Simulation summary

zinc-blende HgTe, -2.4% biaxial strain in the (001) plane | rVV10 | volume 37 Å^3/atom [measured: unstrained HgTe (F-43m): volume 33.70 Å³/atom (diffraction)]
LaCuSnS3 in P21/m | SG4 | volume 22 Å^3/atom
Ag3LiNa2C6 in #155, +2.25% uniaxial strain along [11-20] | PBEsol+D3 | volume 19 Å^3/atom
Sr2ZnAgP2 in P-6m2 | PBEsol | volume 22 Å^3/atom
Ti3PdAg2 in P4/mmm | PBEsol | volume 16 Å^3/atom
HfTeSe in #12, at 2 GPa | rVV10 | volume 27 Å^3/atom
Na2GeBr4 in #65 | PET-OMat-S (machine-learned potential) | volume 31 Å^3/atom
ordered Al0.75Ga0.25As0.25Sb0.75 in #25 | r2SCAN | volume 28 Å^3/atom